Task: estimate the hybrid DFT (HSE06) result for Pt₂AgAuGa₄ (#6) (+2% biaxial strain in the (010) plane).
Answer: density of states N(E) averaged over approximately E_F ± 0.2 eV 0.204 states/eV per atom and average in-plane stress (tensile positive) 2.248 GPa

Task: estimate the DFT (LDA) result for CoPd (P4/nmm).
Answer: density of states N(E) averaged over approximately E_F ± 0.2 eV 0.973 states/eV per atom, mean Fermi velocity ⟨v_F⟩ 3.636 10⁵ m/s, spin polarization around the Fermi energy -52.81 %, largest atomic spin magnetic moment 1.790 μ_B and orbital moment of the most magnetic element 0.078 μ_B
In the lab, Co0.5Pd0.5 (alloy, Fm-3m) shows an ordered moment of 1.97 μB (for Co, magnetic diffuse neutron scattering).

Task: estimate the SCAN+rVV10 result for YRu2BP (Cmcm).
Answer: density of states N(E) averaged over approximately E_F ± 0.2 eV 0.433 states/eV per atom

Q: What does DFT (PBEsol) give for Co₇Ag (#225)?
A: The density of states N(E) averaged over approximately E_F ± 0.2 eV is 1.215 states/eV per atom, the spin polarization around the Fermi energy is -77.62 %, the G_VRH is 98.44 GPa, the Young's modulus (Voigt–Reuss–Hill average) is 256.8 GPa, the c11 is 291.6 GPa and the c12 is 181.8 GPa.

Q: What does HISS give for TaMoRuCo₄Rh (#38)?
A: The density of states N(E) averaged over approximately E_F ± 0.2 eV is 0.352 states/eV per atom.

Q: What does r²SCAN+rVV10 give for PtNiCu₃Al₅ (#99)?
A: The density of states N(E) averaged over approximately E_F ± 0.2 eV is 0.217 states/eV per atom.

Q: What does DFT (PBEsol) give for Ru2AgCu5 (P3m1) (+3% uniaxial strain along [0001], other dimensions held)?
A: The density of states N(E) averaged over approximately E_F ± 0.2 eV is 0.813 states/eV per atom, the total energy per atom referenced to zero strain is 9.309 meV atom⁻¹ and the uniaxial stress (+ tensile, − compressive) is 7.792 GPa.

Q: What does AM05 give for CoIn₆ (#123) (+2% uniaxial strain along [100])?
A: The density of states N(E) averaged over approximately E_F ± 0.2 eV is 0.625 states/eV per atom.